Within PBE0@PBE, a nanosheet of GeI2 (space group R-3m) (3 ML) is found to have a calculated smallest direct gap of 3.450 eV. When bulk GeI2 (P-3m1) is measured, the band gap is 2.59 eV (optical measurement).
Within PBE, ordered Rb0.5K0.5Cl(11-20) (space group R-3m) (11.3 Å thin film) is found to have an electron affinity of 1.42 eV.
Within PBE+D3(BJ), ordered In0.4Ga0.6P(100) (space group Imm2) (8.0 Å thin film) is found to have an electron affinity of 3.91 eV.
Within r²SCAN, the (11-20) surface of Zn5S3Se2 (space group R3m) (7.7 Å film) (remark: doubtful: it includes the strain energy of another functional's geometry) is found to have a surface energy of 0.45 J/m2.
gamma-SnF2 (space group P41212) was studied in PBEsol, where its calculated widest gap near the Fermi level equals 3.098 eV and its calculated gap between filled and empty levels equals 3.098 eV.
ordered GeS0.25Te0.5Se0.25 (space group Pm) was studied in r²SCAN+rVV10, where its electron effective mass equals 0.23 m_e.
A silicon-on-gallium substitution (Si_{Ga}) (site 2 of 2) in ordered In0.5Ga0.5Se0.75Te0.25 (space group P3m1) (1-in-8 replacement) was studied in MACE-MPA-0+D3(BJ) (machine-learned potential), where its substitution energy equals 0.91 eV.
Ta3CN2 (space group Imm2) was studied in PBE, where its density of states within about 0.4 eV of the Fermi level equals 0.393 states/eV per atom.
Zr2TiNb3 (space group P-6m2) was studied in PET-OMAD-S (machine-learned potential), where its shear modulus (Hill average) equals 12.62 GPa, its Young's modulus (Hill average) equals 36.64 GPa, its elastic constant C11 equals 166.3 GPa, its elastic constant C12 equals 130.7 GPa, its elastic constant C13 equals 79.20 GPa and its elastic constant C33 equals 225.0 GPa.
A neutral Si vacancy (site 2 of 2) in HfZrSi2O8 (space group I-4m2) (36-atom cell, from the pure elements) was studied in SevenNet-l3i5+D3(BJ) (machine-learned potential), where its formation energy equals 14.69 eV.
The (10-10) surface of 2H-SiC (space group P63mc) (10.7 Å film, hydrogen-capped) was studied in PBEsol, where its distance between the film's outermost nuclei other than H equals 8.837 Å and its shortest distance between two atoms other than H equals 1.873 Å.
Within r²SCAN, GaAl2AsSb2 (space group P3m1) (remark: doubtful: it includes the strain energy of another functional's geometry) is found to have a formation energy of -0.33 eV/atom.
Ni4BiAs3P4 (space group P1) was studied in PET-OMat-S (machine-learned potential), where its bulk modulus equals 114 GPa.
Within PBE, a phosphorus-on-carbon substitution (P_{C}) (site 3 of 5) in ordered Sn0.2Si0.8C (space group P3m1) (1-in-20 replacement) (remark: doubtful: it includes the strain energy of another functional's geometry) is found to have a substitution energy of 1.58 eV.
Within LDA, alpha-ThSi2-type LaSi2(100) (10.7 Å thin film) (remark: doubtful: it includes the strain energy of another functional's geometry) is found to have a surface energy of 1.23 J/m2.
Neutral interstitial silicon (Si_{i}) in ordered Ge0.5Si0.5O2 (space group P21) (24-atom supercell) was studied in HSE06@PBE, where its calculated widest gap near the Fermi level equals 2.865 eV and its calculated gap between filled and empty levels equals 2.582 eV.
Within PBE, Cs2PtCl3I3 (space group R3m) is found to have an electron effective mass of 0.74 m_e.
Within LDA, a thin film exposing the (110) face of AlRu (roughly 8 Å in thickness, outermost Al sites occupied by Ga) is found to have a work function of 4.96 eV.
RbSbF6(11-20) (space group R-3) (15.5 Å thin film) was studied in r²SCAN, where its electron affinity equals 3.96 eV.
Ca2TiRuO6 (space group P4/mmm) was studied in PBEsol, where its density of states within about 0.4 eV of the Fermi level equals 0.334 states/eV per atom, its spin polarisation near the Fermi level equals -1.60 % and its largest spin moment on one atom equals 0.079 μB.
ordered In0.4Al0.6P0.4As0.6(11-20) (space group R3m) (8.1 Å thin film) was studied in PBE+D3(BJ) (remark: doubtful: it includes the strain energy of another functional's geometry), where its surface energy equals 0.85 J/m2.
IrAl3 (space group C2/m) was studied in PBEsol, where its lattice constant a equals 8.822 Å, its lattice constant b equals 2.903 Å, its lattice constant c equals 4.575 Å, its density equals 7.826 g/cm³, its mean distance to the nearest neighbour equals 2.606 Å and its β of the conventional cell equals 98.45 °.
Within PET-MAD-S 1.6 (machine-learned potential), HfNbAl6(010) (space group C2/m) (5.8 Å thin film) is found to have a surface energy of 1.99 J/m2.
An antimony-on-magnesium substitution (Sb_{Mg}) in SrMg2N2 (space group P-3m1) (5.56% Sb-doped) was studied in PBE, where its lattice constant a equals 3.662 Å, its lattice constant c equals 6.449 Å, its mean distance from the doped site to its 4 nearest neighbours equals 2.288 Å and its change in volume per atom equals 2.075 %.